Simulation summary

- ZrN in P63/mmc, at the lattice parameters of NbN: PET-OMat-S (machine-learned potential) Voigt–Reuss–Hill shear modulus 179.0 GPa, Young's modulus (Voigt–Reuss–Hill average) 458.5 GPa, stiffness matrix element C11 611.4 GPa, stiffness matrix element C12 229.4 GPa, stiffness matrix element C13 206.6 GPa, stiffness matrix element C33 628.9 GPa; vs lab value: unstrained ZrN (Fm-3m): shear modulus = 160 GPa; unstrained ZrN (fcc, Fm-3m): Young's modulus = 510 GPa
- Co4Mn2GeSb in R-3m, (0001) in-plane biaxial strain of -3%, no out-of-plane cell relaxation: DFT-LDA mean nearest-neighbour distance 2.382 Å, d_min(Ge–first shell) 2.355 Å, longest Ge–neighbour distance in the first coordination sphere 2.394 Å
- W2C in Pbcn, +1.6% uniaxial strain along [001]: r²SCAN mean density of states in a window of roughly ±0.4 eV centred on EF 0.450 states/eV per atom, E_strain 3.954 meV per atom, applied uniaxial stress (σ > 0 for tension) 6.424 GPa
- L12 Pt3Ti: DFT-LDA (remark: doubtful) mean density of states in a window of roughly ±0.2 eV centred on EF 0.394 states/eV per atom, average Fermi velocity 2.518 10⁵ m/s
- WPBr in P-6m2, on the lattice of WPCl: DFT-LDA calculated energy gap 0.00 eV
- Zr2HfSe6 in P-3m1: GGA-PBEsol density 6.805 g/cm^3, mean nearest-neighbour distance 2.763 Å, cell parameter a 4.336 Å, lattice parameter c 12.51 Å, mean Se-site bond distance (CN = 4) 2.823 Å
- InAuNa2P2 in P-4m2: GGA-PBE cell volume per atom 21.6 Å³/atom
- Ba2FeSnO6 in Cmmm: GGA-PBE calculated energy gap 0.00 eV
- ZrBaO3 in I4/mcm: GGA-PBEsol calculated energy gap 3.00 eV; vs lab value: ZrBaO3 (cubic perovskite, Pm-3m): band gap = 5.3 eV
- θ-Ni2Si: GGA-PBEsol mean density of states in a window of roughly ±0.2 eV centred on EF 0.578 states/eV per atom
- RhIr3Mn4Si4 in Pm: GGA-PBE cell volume per atom 14.0 Å³/atom
- InN in P-6m2: PW91 cell volume per atom 13.6 Å³/atom; vs lab value: InN (P63mc): volume = 15.39 Å³/atom (diffraction)